We ran HSE06 on barium yttrium tantalate (C2/m) (fixed Ba2LaTaO6 cell) and found that its calculated minimum direct energy gap is 4.846 eV. Experiment gives unstrained Ba2YTaO6 (Fm-3m) a band gap of 4.6 eV (powder, diffuse reflectance). We ran GLLB-SC on AlN (Fm-3m) (-1.6% uniaxial strain along [111]) and found that its calculated minimum direct energy gap is 8.101 eV. In experiments on AlN (F-43m), the smallest direct gap is 5.93 eV (film, spectroscopic ellipsometry). We ran HSE06 on zinc tantalate (P4_2/mnm) and found that its calculated minimum direct energy gap is 4.511 eV. As measured, ZnTa2O6 (Pbcn) has a band gap of 4.36 eV. We ran HSE06 on YSc2InN4 (I-4m2) (-2.4% biaxial strain in the (001) plane) and found that its calculated minimum direct energy gap is 1.814 eV. We ran GW (G0W0 from PBEsol) on BeCu2S3SeSi (Cm) and found that its calculated minimum direct energy gap is 2.192 eV. We ran HISS on chalcopyrite CGSe ((100) biaxial strain, ε = -0.5%) and found that its calculated minimum direct energy gap is 1.982 eV, its strain-induced change in total energy is 0.318 meV per atom and its direction-averaged in-plane stress σip (positive for tension) is -0.469 GPa. Measurements on unstrained CuGaSe2 (chalcopyrite, I-42d) find a band gap of 1.7 eV (direct). When GaAl2N3 (Immm) (-2.4% uniaxial strain along [010]) is calculated with HSE06, the calculated minimum direct energy gap is 4.168 eV. In the lab, GaAl2N3 (alloy, P63mc) shows a band gap of 4.87 eV (film, optical transmittance and reflectance). When RbNaH2Cl4 (I422) is calculated with PBEsol, the calculated minimum direct energy gap is 4.846 eV. When AlGaIn2Sb4 (P-4m2) is calculated with r2SCAN+rVV10, the calculated minimum direct energy gap is 0.421 eV. When Pb2In2STe4 (P-3m1) is calculated with HSE06, the calculated minimum direct energy gap is 0.907 eV. When stannite CZGeSe (I-42m) is calculated with HSE06, the calculated minimum direct energy gap is 0.803 eV. Experimentally, Cu2ZnGeSe4 (I-4) has a band gap of 1.38 eV (powder, diffuse reflectance). When ClCsF6 (R-3m) (ε_[11-20] = +1%, uniaxial) is calculated with PBEsol, the calculated minimum direct energy gap is 3.439 eV. We ran r2SCAN on CuScSrTe3 (Cmcm) and found that its calculated minimum direct energy gap is 0.775 eV. When Ag2CdSe4Si (I-42m) (ε_[001] = +1%, uniaxial) is calculated with HSE06, the calculated minimum direct energy gap is 1.452 eV, the strain-induced change in total energy is 0.266 meV per atom and the uniaxial normal stress (compression negative) is 0.332 GPa. We ran PBEsol+D3 on Al4As7In4P (R3m) and found that its calculated minimum direct energy gap is 0.633 eV. We ran r2SCAN0 on wurtzite ZnTe (P63mc) (-0.75% uniaxial strain along [11-20]) and found that its calculated minimum direct energy gap is 3.210 eV. In the lab, ZnTe (P63mc) shows a band gap of 2.3 eV (nanostructure, micro-photoluminescence of single nanowires at room temperature). We ran PBE0 on CdCsCuTe2 (Cmme) and found that its calculated minimum direct energy gap is 3.552 eV. When wurtzite GaN (P63mc) is calculated with PBEsol+D3, the calculated minimum direct energy gap is 1.951 eV. Experiment gives it a band gap of 3.4 eV (hexagonal). When HfS3Se5Ti3 (Pm) is calculated with HSE06+D3(BJ) (remark: doubtful), the calculated minimum direct energy gap is 0.300 eV. When AgCuGeHgTe4 (I-4) is calculated with HSEsol, the calculated minimum direct energy gap is 0.281 eV. We ran DD-RSH-CAM on As2Ba2O8Sr (R-3m) and found that its calculated minimum direct energy gap is 8.564 eV. We ran HSEsol on CaO6Sb2Zr (R3) and found that its calculated minimum direct energy gap is 4.478 eV. When Cu2SSe3SiSr (P1) is calculated with HSE06, the calculated minimum direct energy gap is 2.303 eV and the mh* (harmonic average over directions) is 0.725 m_0. When H2Ba2SOI2 (Cm) is calculated with rVV10, the calculated minimum direct energy gap is 3.357 eV. When chalcopyrite cadmium germanium diphosphide (I-42d) ((001) biaxial strain, ε∥ = +1%, ε⊥ = 0) is calculated with PBE0, the calculated minimum direct energy gap is 2.180 eV, the strain-induced change in total energy is 2.339 meV per atom and the direction-averaged in-plane stress σip (positive for tension) is 1.636 GPa. Experimentally, unstrained CdGeP2 (I-42d) has a band gap of 1.8 eV. We ran HSE06 on Al3InSb4 (Pmm2) and found that its calculated minimum direct energy gap is 1.674 eV. When O4PtTi (I4_1md) is calculated with DD-r2SCANH, the calculated minimum direct energy gap is 2.170 eV. When BiNa3S4 (I-42m) (fixed Ag3BiS4 cell) is calculated with rev-vdW-DF2, the calculated minimum direct energy gap is 1.333 eV. When Al2In2PAsSb2 (Fmm2) (-1% uniaxial strain along [100]) is calculated with r2SCAN+D3(BJ), the calculated minimum direct energy gap is 0.597 eV. When strontium aluminum niobate (I4/m) (ε_[110] = +1.2%, uniaxial) is calculated with DSH+SOC, the calculated minimum direct energy gap is 5.744 eV. We ran r2SCAN on ZrSi5N8 (R-3m) and found that its calculated minimum direct energy gap is 2.162 eV. We ran rSCAN on Cs2AuH5 (I4mm) and found that its calculated minimum direct energy gap is 1.632 eV.